First-principles data

compound  space group  system  expt.  functional  transverse speed of sound in a polycrystal [km/s]  elastic Debye temperature [K]
NbP4  P4/mmm  -  -  GGA-PBE  4.146  534.6
ordered LiGa0.5Al0.5Ge  F-43m, no. 216  -  -  PET-OMat-S (machine-learned potential)  3.501  436.6
BAl3P2As2  P3m1, no. 156  -  -  r²SCAN+D3(BJ)  4.039  498.4
monoclinic HfO2  -  -  Debye temperature 484 K (polycrystal, from elastic constants, from sonic-resonance elastic moduli)  GGA-PBEsol  3.140  462.5
ordered Mg0.75Zn0.25O  Cmmm, no. 65  -  -  GGA-PBEsol  4.876  761.5
TiNbSi2  Immm, no. 71  -  -  GGA-PBEsol  3.563  482.4
calcite-type CoCO3  -  -  -  GGA-PBE  3.489  547.7
ordered ZnTe0.5S0.25Se0.25  C2, no. 5  ordered C2 structure  -  Stillinger-Weber (force field)  2.507  286.3